{"formula": "hexagonal WC", "case": "(10-10)-plane biaxial strain: +0.75%", "xc": "CHGNet 0.3.0 (machine-learned potential)", "V/N [A^3/atom]": 10.7, "experiment": "unstrained WC (P-6m2): volume = 10.38 Å³/atom (diffraction)"}